Compound & Space group & Case & Theory & Average volume per atom [Å3/atom] & expt. \\
\hline
Ag2Zr2Zn & I4/mmm & - & PET-MAD-S 1.6 (machine-learned potential) & 18.9 & - \\
Hg3ZnSe4 & R3m & +1% biaxial strain in the (11-20) plane & r²SCAN & 28.0 & - \\
BiInS2 & No. 160 & - & PET-OMat-S (machine-learned potential) & 27.7 & - \\
NiRh5 & No. 187 & - & r²SCAN & 13.4 & - \\
Sr2IrH5 & No. 107 & - & GGA-PBEsol & 13.5 & - \\
MgVO3 & No. 63 & -1% uniaxial strain along [001] & HISS & 13.6 & unstrained MgVO3 (Cmmm): volume = 13.88 Å³/atom (diffraction) \\
B7N4As3 & No. 119 & - & PET-OMat-S (machine-learned potential) & 9.0 & - \\
PtAgC4N4 & No. 63 & - & r2SCAN+rVV10 & 17.6 & - \\
LuCuAl & No. 194 & - & HISS+SOC & 18.8 & - \\
Sr2Ru2NiIrAs4 & No. 21 & - & LDA & 18.7 & - \\
Mg5In & R32 & - & MS0 & 22.5 & - \\
V3Mo & Immm & - & GGA-PBEsol & 13.5 & - \\
BaCo2O6 & No. 162 & - & mBEEF & 13.3 & - \\
Cr2RhAu5 & No. 139 & - & r2SCAN+rVV10 & 16.1 & - \\
BaGa & R-3m & - & LDA & 35.9 & - \\
HgTe & No. 216 & - & B3PW91 & 35.8 & volume = 33.70 Å³/atom (diffraction) \\
BaCaZnBi2 & Cmc21 & - & r²SCAN & 33.4 & - \\
Ga4Al2N4SbP & Cm & +3% biaxial strain in the (100) plane & r2SCAN+SOC & 15.3 & - \\
HfNiCuAl & No. 216 & - & mBEEF & 13.9 & - \\
Mg3STe2 & P-3m1 & +1% biaxial strain in the (10-10) plane & HSE & 23.4 & - \\
BaCaF4 & Cmcm & - & GGA-PBEsol & 18.5 & - \\
InGa4As4Bi & No. 44 & - & r²SCAN & 25.6 & - \\
ZnAl2TiO6 & No. 146 & - & r²SCAN & 9.3 & - \\
Cd2MgZn3O6 & No. 1 & - & GGA-PBEsol & 13.1 & - \\
Mg3Pt4Zn & No. 139 & - & r²SCAN & 15.1 & - \\
GaCl3 & No. 2 & - & LDA & 26.3 & GaCl3 (C2/m): volume = 29.31 Å³/atom (diffraction) \\
Ba2Cd3AgGe4 & No. 21 & - & r²SCAN & 24.5 & - \\
BaSrAl4 & No. 44 & - & PET-OMat-S (machine-learned potential) & 26.3 & - \\
FrCs2I3Br6 & No. 12 & - & PET-MAD-S 1.6 (machine-learned potential) & 40.2 & - \\
InGaAl2Sb3As & No. 8 & - & r²SCAN & 29.0 & - \\
TiSi2O6 & P-31m & - & r²SCAN & 8.6 & - \\
Cd2Sn4Se5Te & No. 156 & - & LDA & 25.2 & - \\